| Formula | Space group | System | Functional | Result | expt. |
|---|---|---|---|---|---|
| TeO2 | P21/c | - | r²SCAN+rVV10 | V/N 15.3 Å³/atom | TeO2 (P41212): volume 14.70 Å³/atom (diffraction) |
| NpOF3 | No. 160 | - | r²SCAN+D4 | V/N 15.9 Å³/atom | - |
| YAlF6 | No. 74 | - | GGA-PBE | crystallographic density Dx 2.43 g/cm3; signed distance to the hull of all other phases (positive above) 14 meV per atom; atomization energy per atom 5.63 eV/atom | - |
| InGaAs2 | I-42d | - | r²SCAN+rVV10 | magnetization M 0.00 μB/atom | - |
| Tl2HgGeTe4 | No. 121 | - | r²SCAN+rVV10 | Debye sound velocity 1.42 km/s; max. P-wave velocity VP over all directions 2.73 km/s; minimum acoustic velocity v_min over all propagation directions 1.03 km/s; acoustic impedance Z (polycrystal) 18.7 MRayl; amorphous limit of the lattice thermal conductivity at 300 K from the Cahill model 0.27 W/mK | - |
| Ba2TeCl3 | No. 1 | - | r²SCAN+rVV10 | crystallographic density Dx 4.43 g/cm3; signed distance to the hull of all other phases (positive above) 68 meV per atom; atomization energy per atom 4.38 eV/atom | - |
| ZrOSe | No. 187 | - | HSE06+D3 | formation energy from the elements -2.45 eV/atom | - |
| Sr2CdWO6 | No. 148 | - | r²SCAN+rVV10 | formation energy from the elements -2.68 eV/atom | - |
| Gd2AuAs2 | No. 194 | - | r²SCAN | magnetization M 0.00 μB/atom | - |
| Pb3(AsO4)2 | R-3m | - | GGA-PBE | V/N 15.2 Å³/atom | Pb3(AsO4)2 (P21/c): volume 15.04 Å³/atom (diffraction) |
| LiMgF3 | No. 62 | - | r²SCAN | formation energy from the elements -3.53 eV/atom | - |
| LuMnO3 | Pnma | - | r²SCAN+U+rVV10 | maximum on-site magnetic moment 3.33 μ_B; spontaneous magnetization 0.86 T; E(lowest non-FM order) − E(FM) 4 meV per magnetic atom | ordered moment 3.37 μB (for Mn, 8 K, neutron powder diffraction) |
| KMn2Zn2As3 | No. 166 | - | r²SCAN | magnetization M 0.00 μB/atom | - |
| KCoO2 | No. 92 | - | r²SCAN+rVV10 | crystallographic density Dx 3.62 g/cm3; signed distance to the hull of all other phases (positive above) 47 meV per atom; atomization energy per atom 4.38 eV/atom | KCoO2 (tetragonal, P4/nmm): density 3.65 g/cm³ (powder, directly measured, not X-ray density) |
| La2MgGa2 | No. 127 | - | r²SCAN | crystallographic density Dx 5.40 g/cm3; signed distance to the hull of all other phases (positive above) 56 meV per atom; atomization energy per atom 3.60 eV/atom; DOS at the Fermi level 1.22 per eV per atom | - |
| Zn4InP | No. 216 | - | HSE | formation energy from the elements 0.29 eV/atom | - |
| dialuminum trisulfide | No. 167 | - | r²SCAN | V/N 17.2 Å³/atom | - |
| Li2BaGeS4 | No. 121 | - | r²SCANh | computed band gap 3.23 eV | band gap 3.66 eV (powder) |
| LaB9 | No. 164 | - | r²SCAN | crystallographic density Dx 3.65 g/cm3; signed distance to the hull of all other phases (positive above) 23 meV per atom; atomization energy per atom 6.38 eV/atom; DOS at the Fermi level 0.06 per eV per atom | - |
| Sr2CaSnSe4 | No. 123 | - | r²SCAN | magnetization M 0.00 μB/atom | - |
| Rb2Au3As2 | No. 164 | - | r²SCAN+rVV10 | shear modulus of elasticity 5 GPa; Young's modulus 14 GPa | - |
| Cs2PdClF5 | I4mm | - | HSE | computed band gap 3.63 eV | - |
| RbTe | Pbam | - | HSE | computed band gap 1.64 eV | - |
| AgMnF3 | I4/mcm | - | r²SCAN+U | crystallographic density Dx 5.43 g/cm3; signed distance to the hull of all other phases (positive above) 32 meV per atom | - |
| Rh8Pd4Te5 | No. 87 | - | r²SCAN | crystallographic density Dx 10.92 g/cm3; signed distance to the hull of all other phases (positive above) 50 meV per atom; atomization energy per atom 4.41 eV/atom; DOS at the Fermi level 0.63 per eV per atom | - |
| AuSnF6 | No. 2 | - | r²SCAN | maximum on-site magnetic moment 0.62 μ_B; spontaneous magnetization 0.00 T; E(lowest non-FM order) − E(FM) -4 meV per magnetic atom | - |
| Ra2MgMoO6 | No. 186 | - | r²SCAN+rVV10 | V/N 14.3 Å³/atom | - |
| CoWOF6 | Cmc21 | - | GGA-PBE | V/N 14.6 Å³/atom | - |
| Np2Pt2In | P4/mbm | - | GGA-PBE | magnetization M 0.00 μB/atom | - |
| tin hexathiohypodiphosphate | No. 1 | - | r²SCAN+rVV10 | crystallographic density Dx 3.34 g/cm3; atomization energy per atom 3.66 eV/atom | Sn2P2S6 (monoclinic, first modification): density 3.54 g/cm³ |
| KInTe | No. 194 | start: r²SCAN | G₀W₀@r²SCAN | smallest vertical quasi-particle gap at the G₀W₀ level with an r²SCAN reference 1.59 eV; energy of the minimum direct gap above Eg in r²SCAN-based G₀W₀ 0.31 eV | - |
| BaCd2WO6 | R3 | - | PBE0 | V/N 13.8 Å³/atom | - |